Crystal & Symmetry & Case & Theory & Remark & Result & experiment \\
\hline
hexagonal Nd$_{3}$AgSiS$_{7}$ & P6$_{3}$, hexagonal & at a temperature of 600 K & r²SCAN & - & phononic part of the thermal conductivity for heat flow along the crystallographic a axis 0.92 W m-1 K-1; lattice thermal conductivity along the b axis 0.92 W m-1 K-1; κ$_{ph}$ ∥ c 1.9 W m-1 K-1 & - \\
Ca3AlN3 & P21/c & - & r²SCAN & - & total (electronic + ionic) dielectric constant 17.6 & - \\
cubic Pb$_{2}$LuAl$_{3}$O$_{8}$ & Pn-3m, cubic & - & r²SCAN & - & average volume per atom 14.8 Å³ per atom & volume = 14.59 Å³/atom (diffraction) \\
hexagonal ThRhSn & P-62m, hexagonal & - & PBEsol with spin–orbit coupling & - & Drude plasma frequency 2.1 eV; rms electron speed at E$_{F}$ 0.39 ×10⁶ m/s; logarithmic moment ω$_{ln}$ of the Eliashberg function 10 meV; α²F(ω)/ω-weighted RMS phonon energy 12 meV; electron-phonon coupling constant λ times mean square phonon energy 22 meV²; phonon energy at 50% of the integrated e-ph coupling strength λ 10 meV & - \\
trigonal AgScS$_{2}$ & P-3m1, trigonal & free holes & HSE06 with spin–orbit coupling & - & thermoelectric power at room temperature and a carrier density of 1e+18 cm⁻³ 470 μV K⁻¹; thermoelectric power at room temperature and a carrier density of 1e+19 cm⁻³ 283 μV K⁻¹; thermoelectric power at room temperature and a carrier density of 1e+20 cm⁻³ 152 μV K⁻¹; thermoelectric power at room temperature and a carrier density of 1e+21 cm⁻³ 88 μV K⁻¹ & - \\
SrZr4Se8 & R-3m & - & r²SCAN & - & electron-phonon resistivity at 300 K 110.0 μΩ cm & - \\
YZn12 & I4/mmm & - & r²SCAN & - & phonon free energy at 50 K 25 meV/atom; phonon free energy at 100 K 20 meV/atom; phonon free energy at 200 K -3 meV/atom; phonon free energy at 298 K -37 meV/atom; phonon free energy at 600 K -185 meV/atom; phonon free energy at 1000 K -441 meV/atom & - \\
hexagonal CaIn$_{2}$P$_{2}$ & P6$_{3}$/mmc, hexagonal & free holes & HSE06 with spin–orbit coupling & - & (S²σ/τ)_max at room temperature 3.8 ×10¹⁰ W/(m K² s); (S²σ/τ)_max at T = 600 K 9.2 ×10¹⁰ W/(m K² s); (S²σ/τ)_max at T = 900 K 15 ×10¹⁰ W/(m K² s) & - \\
rhombohedral BiGaO$_{3}$ & R3c, rhombohedral & - & r²SCAN & - & n (E ⊥ c) 2.370; n (E ∥ c) 2.304 & - \\
monoclinic BaSi$_{7}$N$_{10}$ & Pc, monoclinic & - & r²SCAN & - & strongest IR peak position 789 cm⁻¹; integrated intensity of the strongest infrared absorption band 2364 km/mol; summed IR intensity ΣI_IR 22526 km/mol; highest LO frequency of the IR-active modes 1227 cm⁻¹ & - \\
triclinic GaS$_{2}$ & P-1, triclinic & CB electrons & r2SCAN with spin–orbit coupling & - & peak relaxation-time-normalized power factor at room temperature with S at least 100 μV K⁻¹ in absolute value 7.3 ×10¹⁰ W/(m K² s) & - \\
monoclinic AgSn$_{2}$As$_{3}$ & Cc, monoclinic & at a temperature of 300 K & r2SCAN+rVV10 & metallic, and in good metals electrons carry most of the heat; the lattice part leaves out scattering by electrons, so may be too high & κ$_{lat}$ 3.3 W m-1 K-1; κ$_{L}$ (isotopically pure) 3.3 W m-1 K-1; phonon thermal conductivity κ$_{ph}$ in grains of size 100 nm 1.7 W m-1 K-1; lattice thermal diffusivity 2.2 mm²/s; ρc_v 1.45 MJ/(m³ K); C$_{v}$-weighted anharmonic phonon linewidth as % of frequency 1.7 & - \\